Computed values

[DFT-PBEsol] PbZn2SeTe2 [Cm, #8]: mean atomic volume = 29.9 Å^3/atom
[PBE+D3(BJ)] BiTaSe4 [P-6m2, #187]: mean atomic volume = 24.1 Å^3/atom
[DFT-PBEsol] TaHfC2 [R-3m, #166]: mean atomic volume = 11.6 Å^3/atom
[DFT-PBEsol] β-NaS [P63/mmc, #194]: mean atomic volume = 21.6 Å^3/atom; vs experimental value: NaS (R-3m): volume 26.23 Å³/atom (diffraction)
[SevenNet-l3i5+D3(BJ) (machine-learned potential)] ordered In0.5Ga0.5Se [R3m, #160]: mean atomic volume = 26.9 Å^3/atom
[PET-OMat-S (machine-learned potential)] MoCu5 [Cm, #8]: mean atomic volume = 12.6 Å^3/atom
[PET-OMAD-S (machine-learned potential)] YPb2TaO6 [Amm2, #38]: mean atomic volume = 15.3 Å^3/atom
[DFT-PBEsol] BiTaO4 [Cmmm, #65]: mean atomic volume = 14.1 Å^3/atom; vs experimental value: BiTaO4 (Pnna): volume 13.72 Å³/atom (diffraction)
[MACE-MPA-0 (machine-learned potential)] Ta2NbAl9 [Fmmm, #69]: mean atomic volume = 15.3 Å^3/atom
[DFT-PBEsol] SnPtS2Te2 [P2/m], -1.5% biaxial strain in the (001) plane: mean atomic volume = 23.6 Å^3/atom
[SevenNet-l3i5 (machine-learned potential)] ordered Cd0.25Hg0.75Te [P-43m, #215]: mean atomic volume = 36.8 Å^3/atom
[PET-MAD-S 1.6 (machine-learned potential)] ScAl3C3 [P63/mmc, #194]: mean atomic volume = 11.6 Å^3/atom; vs experimental value: volume 11.68 Å³/atom (diffraction)
[DFT (r2SCAN)] Co2PtNi [Pmmm]: mean atomic volume = 12.1 Å^3/atom
[PET-OMat-S (machine-learned potential)] PbSb2O6-type SrSb2O6 [P-31m]: mean atomic volume = 15.1 Å^3/atom; vs experimental value: volume 14.35 Å³/atom (294 K, diffraction)
[DFT (LDA)] Cd5S3SeTe [Imm2, #44]: mean atomic volume = 26.7 Å^3/atom
[DFT-PBE] InVC2 [R3m]: mean atomic volume = 14.1 Å^3/atom
[DFT-PBEsol] Ga2LuAlO6 [R3, #146]: mean atomic volume = 10.3 Å^3/atom
[DFT-PBE] TiWAlC [P-6m2, #187], ordering with P-6m2 symmetry, 33% of pairs unlike: mean atomic volume = 13.5 Å^3/atom
[SCAN] PbTiO4 [Cmmm]: mean atomic volume = 12.1 Å^3/atom
[DFT-PBE] Hf3CoNiSi3 [Amm2, #38]: mean atomic volume = 15.3 Å^3/atom
[DFT-PBEsol] L12 ScPd3: mean atomic volume = 15.4 Å^3/atom; vs experimental value: volume 15.79 Å³/atom (diffraction)
[PET-OMat-S (machine-learned potential)] L10 PtZn, -1% equibiaxial strain in (001): mean atomic volume = 14.5 Å^3/atom; vs experimental value: unstrained PtZn (P4/mmm): volume 14.40 Å³/atom (diffraction)
[PET-MAD-S 1.6 (machine-learned potential)] ordered Sc0.75In0.25N [Pm-3m, #221]: mean atomic volume = 11.7 Å^3/atom
[DFT (r2SCAN)] BaSrZrNbO6 [F-43m, #216]: mean atomic volume = 14.0 Å^3/atom